Computed values

We ran HSE06+D3 on face-centered cubic argon (biaxially strained by +1.6% in the (111) plane) and found that its cell volume per atom is 43.6 Å³ per atom.

When CsUAuTe3 (No. 63) is calculated with PET-OMat-S (machine-learned potential), the cell volume per atom is 36.9 Å³ per atom.

When K2SnHfSe4 (No. 65) (P2/m-ordered, unlike-pair fraction 62%) is calculated with PBEsol, the cell volume per atom is 27.0 Å³ per atom.

When CaNiSn (No. 129) is calculated with LDA, the cell volume per atom is 21.0 Å³ per atom.

When Sr6ZnGa (No. 65) is calculated with PBEsol, the cell volume per atom is 39.6 Å³ per atom.

When AuSi4As2 (No. 12) is calculated with PET-OMat-S (machine-learned potential), the cell volume per atom is 19.7 Å³ per atom.

When TiTaWCo (F-43m) is calculated with PBEsol, the cell volume per atom is 14.7 Å³ per atom.

We ran PBEsol on LaSc2Si4 (No. 71) (biaxially strained by -1.5% in the (001) plane) and found that its cell volume per atom is 18.6 Å³ per atom.

We ran PBEsol on Ni4Au3 (I4/mmm) (spins ferromagnetic) and found that its cell volume per atom is 13.3 Å³ per atom.

When Pb2AlGaSn2H2 (No. 156) is calculated with MACE-MPA-0 (machine-learned potential), the cell volume per atom is 21.8 Å³ per atom.

When BeAs2 (No. 15) (P = 16 GPa) is calculated with TM, the cell volume per atom is 16.0 Å³ per atom.

When AgCrTeF2 (No. 123) (ferromagnetic alignment) is calculated with r2SCAN-L, the cell volume per atom is 18.0 Å³ per atom.

When CdSiSbAs (No. 24) is calculated with PBEsol, the cell volume per atom is 26.7 Å³ per atom.

When Sc3CoPt2 (No. 123) (biaxially strained by -0.75% in the (001) plane) is calculated with CHGNet 0.3.0 (machine-learned potential), the cell volume per atom is 17.1 Å³ per atom.

When YCuO3 (No. 167) is calculated with WC, the cell volume per atom is 10.6 Å³ per atom.

We ran PBE on Nb2Co3Pb (No. 194) and found that its cell volume per atom is 14.9 Å³ per atom.

We ran PET-OMat-S (machine-learned potential) on Cs2NaYbCl6 (Fm-3m) (+2.4% biaxial strain in the (001) plane) and found that its cell volume per atom is 32.8 Å³ per atom.

We ran vdW-DF3-opt1 on IrPt4Al5 (P4/mmm) and found that its cell volume per atom is 14.2 Å³ per atom.

We ran PBEsol on Cu2InGaS4 (No. 121) and found that its cell volume per atom is 19.5 Å³ per atom.

We ran HSE06 on HfTiZr4Si4 (P4/m) and found that its cell volume per atom is 18.0 Å³ per atom.

We ran PBEsol on Au3TeF8 (No. 21) and found that its cell volume per atom is 18.7 Å³ per atom.

We ran MACE-MPA-0 (machine-learned potential) on ThTlCuSe3 (No. 63) and found that its cell volume per atom is 28.5 Å³ per atom. In experiments on it, the volume is 26.79 Å³/atom (100 K, diffraction).

When Sn2ZrGe3Se12 (No. 1) is calculated with PBEsol, the cell volume per atom is 28.1 Å³ per atom.

When MnRhCoGe (No. 216) (+2% uniaxial strain parallel to [111]) is calculated with LDA, the cell volume per atom is 12.2 Å³ per atom.

When CsHg2P (No. 141) is calculated with r2SCAN, the cell volume per atom is 45.5 Å³ per atom.

When Sc2CrAuC (No. 65) (↑↑↓ spin order) is calculated with WC (remark: doubtful), the cell volume per atom is 15.4 Å³ per atom.

We ran PBEsol on V3Co4Ge2Si2 (No. 71) and found that its cell volume per atom is 12.2 Å³ per atom.

We ran rVV10 on C2H6Cl5TaTe (No. 36) and found that its cell volume per atom is 17.3 Å³ per atom. As measured, it has a volume of 17.25 Å³/atom (100 K, diffraction).

When BeCdPb2As4 (I-4) (-2.4% uniaxial strain along [110]) is calculated with PBEsol, the cell volume per atom is 25.7 Å³ per atom.

We ran EAM (force field) on NiCu4Al2 (R-3m) (+0.8% uniaxial strain along [11-20]) and found that its cell volume per atom is 13.1 Å³ per atom.

We ran r2SCAN on Sc2GeTe (No. 164) and found that its cell volume per atom is 23.7 Å³ per atom.

We ran HSE06 on PbMgS2 (No. 122) and found that its cell volume per atom is 28.4 Å³ per atom.